With DFT (PBE), we obtain for BaSr3F4Cl4 in I4mm, tetragonal a longitudinal acoustic velocity (polycrystalline average) of 4.265 km/s, a speed of sound (shear waves, polycrystal) of 2.271 km/s and a Debye temperature from elastic constants of 272.2 K.
With PET-OMAD-S (machine-learned potential), we obtain for a neutral Mg-on-Hf antisite defect in CaMgHf2P4 in P4/mmm, tetragonal (64-atom cell, chemical potentials of the pure elements) a defect formation energy of 2.23 eV.
Calculations on the (110) surface of Co2Cu in I4/mmm (5.4 Å film) with DFT (PBE) yield an average nearest-neighbour interatomic distance of 2.424 Å, a distance between the top and bottom atomic planes of the slab of 3.634 Å and a smallest interatomic separation of 2.358 Å.
Calculations on the WMoN2(100) surface in Imm2, orthorhombic (slab thickness = 7.2 Å) with r2SCAN meta-GGA (remark: doubtful: it includes the strain energy of another functional's geometry) yield a γ_surf of 2.05 J/m^2.
Calculations on the SnSSe(110) surface in I41md, tetragonal (slab thickness = 10.6 Å) with DFT (PBEsol) yield an average nearest-neighbour interatomic distance of 2.569 Å, a distance between the top and bottom atomic planes of the slab of 8.674 Å and a smallest interatomic separation of 2.477 Å.
Calculations on ScAlN2 in P4/mmm with DFT-LDA yield a highest Gamma-point phonon wavenumber of the calculated cell of 647.2 cm⁻¹ and a formation energy referenced to the Fm-3m phases of ScN and AlN of 195.4 meV atom⁻¹.
Calculations on the InAl3N4(010) surface in Cm, monoclinic (slab thickness = 6.4 Å) with PET-OMAD-S (machine-learned potential) yield a γ_surf of 1.88 J/m^2.
With PET-OMAD-S (machine-learned potential), we obtain for W2MoGeSi5 in Cm (remark: without LO-TO splitting) a highest optical phonon frequency at Γ of 410 cm⁻¹.
With DFT (PBEsol), we obtain for Cd substituting for Y in Ga3YN4 in P-43m (1 in 4) a cell length a of 4.673 Å, an average distance from the impurity site to the 4 nearest atoms of 2.168 Å and a relative change in mean atomic volume of -0.914 %.
With r²SCAN+rVV10, we obtain for a neutral Ru vacancy defect in Ru2CoAl3 in Cmmm, orthorhombic (simulation box of 24 atoms) (remark: doubtful) a DOS near E_F (about ±0.4 eV) of 0.494 states/eV per atom.
With PBE+D3(BJ), we obtain for the CuPt-ordered InGaAs2(11-20) surface in R3m, rhombohedral (slab thickness = 10.4 Å) an EA of 4.07 eV.
Calculations on the (110) surface of MnFe2Co in P4mm (7.9 Å film) with DFT (PBEsol) yield an average nearest-neighbour interatomic distance of 2.370 Å, a distance between the top and bottom atomic planes of the slab of 5.998 Å and a smallest interatomic separation of 2.324 Å.
Calculations on the Mn3Sn(0001) surface in P63/mmc, hexagonal (slab thickness = 8.5 Å) with PW91 yield a work function Φ of 4.22 eV.
As measured, InGaO3 (P63/mmc) has a volume of 11.42 Å³/atom (diffraction). With MACE-MPA-0 (machine-learned potential), we obtain for InGaO3 in R3c an average volume per atom of 11.4 A^3/atom.
Calculations on a sheet of As2Sb2SeTe5 with revPBE (remark: doubtful) yield an EA of 4.29 eV.
Calculations on the TaGeSi(0001) surface in P3212, trigonal (slab thickness = 11.1 Å) with PET-MAD-S 1.6 (machine-learned potential) yield a γ_surf of 1.97 J/m^2.
With DFT-LDA, we obtain for the (11-20) surface of CrMoCN in P3m1 (7.0 Å film) (remark: doubtful: it includes the strain energy of another functional's geometry) a γ_surf of 3.01 J/m^2.
With PET-MAD-S 1.6+D3(BJ) (machine-learned potential), we obtain for Bi-site Mg in Bi2Sb2SeTe5 in P-1, triclinic (1 out of 6) an energy of substitution of -1.45 eV.
In experiments on EuO (Fm-3m), the volume is 17.01 Å³/atom (diffraction). With DFT (PBEsol), we obtain for rocksalt EuO an average volume per atom of 15.3 A^3/atom.
Calculations on a two-dimensional crystal of Ga2TeSe in P63mc, hexagonal (N = 3 layers) with optB88-vdW (remark: doubtful) yield an EA of 4.16 eV.
Calculations on a neutral S vacancy defect (next to 3 Zr) in ZrTiS4 in P-3m1, trigonal (24-atom cell, chemical potentials of the pure elements) with PBE+D3(BJ) yield a defect formation energy of 3.60 eV.
With DFT-LDA, we obtain for a neutral interstitial N atom in L12 AuCu3 (simulation box of 32 atoms) a DOS near E_F (about ±0.4 eV) of 0.316 states/eV per atom.
Calculations on the (10-10) surface of HgSe in P3221 (12.4 Å film) with DFT (PBE) yield an EA of 4.36 eV.
With DFT (PBEsol), we obtain for a neutral interstitial O atom in Hg in P6/mmm, hexagonal (simulation box of 27 atoms) a maximum host-atom displacement of 0.473 Å.
Calculations on the TaNbP2(010) surface in Cm, monoclinic (slab thickness = 8.3 Å) with PET-OMat-S (machine-learned potential) yield a γ_surf of 2.63 J/m^2.
With DFT-LDA, we obtain for the C54 TiGe2(001) surface in Fddd, orthorhombic (slab thickness = 13.1 Å) a work function Φ of 4.39 eV.
Calculations on a neutral S vacancy defect (site 1 of 2) in rhombohedral MoS2 (biaxial ε_∥ = +1.5% on (0001), 36 atoms/cell) with HSE06@PBE yield a calculated energy of the lowest unoccupied state relative to the highest occupied state of 0.707 eV.
With DFT (PBE), we obtain for the AgAuCd2Sb2(11-20) surface in R3m, rhombohedral (slab thickness = 7.1 Å) a work function Φ of 4.48 eV.
With r2SCAN meta-GGA, we obtain for Al substituting for Zn in Cu2ZnGeTe4 in I-4 (1 in 5) (remark: doubtful) an energy of substitution of 0.12 eV.
With DFT (PBE), we obtain for the (11-20) surface of L11 PtAg in R-3m (9.7 Å film) a work function Φ of 4.40 eV.
Calculations on a neutral Al vacancy (site 3 of 3) in CuAl5 in Cmmm (36-atom cell) with rev-vdW-DF2 yield a DOS near E_F (about ±0.4 eV) of 0.398 states/eV per atom.
With DFT (PBEsol), we obtain for Ge-site Ga (site 2 of 2) in SiGe5N8 in I-4, tetragonal (dopant: Ga, 20%) a cell spin magnetic moment of 0.995 μ_B and a maximum local spin moment of 0.062 μ_B.